DFT results

Compound & Symmetry & Case & experimental value & Functional & Remark & Result \\
\hline
intermetallic ZrIrCuAl & P4/nmm, #129 & - & - & PET-OMat-S (machine-learned potential) & - & total-energy difference E − E(ordered F$\bar{4}$3m) 44.02 meV/atom \\
La2Ni3 & Cmce & +2% uniaxial strain along [001] & - & DFT-PBEsol & - & density of states within about 0.2 eV of the Fermi energy 0.840 states/eV per atom; strain energy E$_{s}$ 0.911 meV/atom; uniaxial stress σ (positive in tension) 0.857 GPa \\
intermetallic TaNb$_{2}$WCo$_{8}$ & P3m1, #156 & - & - & DFT (LDA) & - & density of states within about 0.4 eV of the Fermi energy 1.490 states/eV per atom \\
HgInGa$_{4}$Se$_{8}$ (mercury indium gallium selenide) & P$\bar{4}$2m, #111 & - & - & r²SCAN+rVV10 & - & density of states within about 0.4 eV of the Fermi energy 0.275 states/eV per atom \\
Zr$_{4}$CoNiGe$_{2}$Si$_{2}$ & Cm, #8 & - & - & DFT-HSE06 & - & computed VBM–CBM gap 0.0 eV \\
B6As5Sb & Cm & -1% biaxial strain in the (001) plane & - & DFT-PBEsol & - & hole effective mass m$_{h}$* harmonically averaged over directions 0.234 m0; strain energy E$_{s}$ 2.779 meV/atom; half-trace of the in-plane stress tensor (compression negative) -3.103 GPa \\
Pb$_{7}$S$_{5}$Se$_{2}$ & C2/m, #12 & - & - & DFT-HSE06 & - & computed VBM–CBM gap 0.8 eV \\
Sr$_{3}$In$_{2}$O$_{4}$Te$_{2}$ & R$\bar{3}$m, #166 & at 6 GPa & - & HSE12 & - & computed VBM–CBM gap 0.0 eV \\
chromium diarsenide (CrAs$_{2}$) & P$\bar{6}$m2, #187 & - & - & DFT-HSE06 & - & ΔE$_{f}$ 0.3 eV/atom \\
W$_{5}$Al$_{2}$C$_{3}$ (tungsten aluminum carbide) & R$\bar{3}$m, #166 & - & - & DFT-r2SCAN & - & density of states within about 0.2 eV of the Fermi energy 0.604 states/eV per atom \\
InB2NAsP & Pm & - & - & SevenNet-0 (machine-learned potential) & - & incompressibility 103 GPa \\
Mg$_{2}$CdHgSe$_{4}$ (magnesium cadmium mercury selenide) & I$\bar{4}$2m, #121 & - & - & DFT-PBEsol & - & ΔE$_{f}$ -0.8 eV/atom \\
TaCr$_{2}$BC & Pmc2$_{1}$, #26 & - & - & DFT (LDA) & - & density of states within about 0.2 eV of the Fermi energy 0.812 states/eV per atom \\
CaLa$_{2}$HfO$_{6}$ (calcium lanthanum hafnium oxide) & R$\bar{3}$, #148 & - & - & DD-r²SCANH & - & computed VBM–CBM gap 6.9 eV \\
Al$_{7}$PAs$_{2}$Sb$_{4}$ & R3m, #160 & at 4 GPa & - & DFT-HSE06 & - & unit cell dimension a 4.112 Å; c 70.83 Å; volumetric mass density 4.115 g cm⁻³; ⟨d$_{NN}$⟩ 2.479 Å; shortest center-to-vertex distance in the Al coordination polyhedron 2.337 Å; d$_{max}$ from Al to its first coordination shell 2.615 Å \\
intermetallic RuIrCo & P3m1, #156 & at 8 GPa & - & optB88-vdW & - & density of states within about 0.2 eV of the Fermi energy 1.081 states/eV per atom; spin polarization ratio near the Fermi energy 3.65 %; maximum atom-resolved spin moment 1.321 μ_B \\
Nb$_{6}$CuAsP & P$\bar{6}$, #174 & - & - & r²SCAN+SOC & - & atomic volume 16 A^3/atom \\
Hf$_{3}$ZrCN$_{2}$ & R3m, #160 & +3% uniaxial strain along [11-20] & - & PET-OMAD-S (machine-learned potential) & - & atomic volume 14 A^3/atom \\
F1 La2 N1 Te1 & #12 & - & - & M06-HF & - & computed lowest direct bandgap 7.332 eV \\
SrFeAlSe4 & P4/nbm & - & - & M06-SX & - & maximum atom-resolved spin moment 3.942 μ_B \\
Ti$_{4}$InGeN$_{2}$ & P$\bar{6}$m2, #187 & - & - & PET-MAD-S 1.6 (machine-learned potential) & - & ΔE$_{f}$ -1.3 eV/atom \\
C6H6Se6 & P21/c & on the lattice of C6H6S6 & - & HSE06+D3(BJ) & - & computed VBM–CBM gap 2.5 eV \\
Pt$_{3}$Ni$_{3}$GeSi$_{5}$ & P4mm, #99 & - & - & PET-OMat-S (machine-learned potential) & - & second-order elastic constant C$_{44}$ 71.38 GPa; Poisson's ratio (Hill) 0.353 \\
intermetallic ScZrCoZn & P4mm, #99 & - & - & PBEsol+DMFT & - & highest long-lived on-site d-electron moment in the paramagnetic (PM) phase 0.468 μ_B; largest equal-time local magnetic moment of any d shell 1.497 μ_B; quasiparticle mass enhancement factor m*/m$_{b}$ 1.367 \\
Ti$_{4}$IrRh$_{3}$As$_{4}$ (titanium iridium rhodium arsenide) & P$\bar{4}$3m, #215 & - & - & MN15-L & - & hole effective mass m$_{h}$* harmonically averaged over directions 0.539 m0 \\
PtCuO4 & I41md & - & - & DFT (LDA) & doubtful: it includes the strain energy of another functional's geometry & ΔE$_{f}$ -0.8 eV/atom \\
La2Zr2O7 & Fd-3m & -1.2% biaxial strain in the (111) plane & unstrained La2Zr2O7 (Fd-3m): volume 14.26 Å³/atom (diffraction) & DFT-PBEsol & - & atomic volume 14 A^3/atom \\
In$_{4}$BP$_{3}$As$_{2}$ & Imm2, #44 & - & - & DFT-r2SCAN & - & onset energy of strong light absorption (abs. coeff. 10/μm) 2.020 eV; optical reflectivity at a wavelength of 589 nm 36.56 %; refractive index at 589 nm 3.984; optical constant k at λ = 589 nm 0.529; refractive index at 193 nm 1.346; optical constant k at λ = 193 nm 2.513 \\
Cd$_{2}$Mg$_{5}$S$_{4}$Se$_{3}$ & R3m, #160 & - & - & DFT-r2SCAN & - & effective mass of electrons 0.28 m0 \\
Sr$_{3}$Al$_{3}$Si$_{2}$VO$_{14}$ & P321, #150 & - & - & DFT-r2SCAN & - & arithmetic mean of the Voigt and Reuss shear moduli 58.16 GPa; Young's modulus (Voigt–Reuss–Hill average) 148.9 GPa; second-order elastic constant C$_{11}$ 174.4 GPa; second-order elastic constant C$_{12}$ 74.09 GPa; second-order elastic constant C$_{13}$ 76.21 GPa \\
La2Si2O7 & C2/m & - & - & DFT-PBEsol & - & computed VBM–CBM gap 4.6 eV \\
NiSbO$_{2}$ & C222$_{1}$, #20 & spins alternating (001) planes & - & DFT (LDA) & doubtful: it includes the strain energy of another functional's geometry & energy with respect to the ferromagnetically initialized state 51.21 meV per Ni atom \\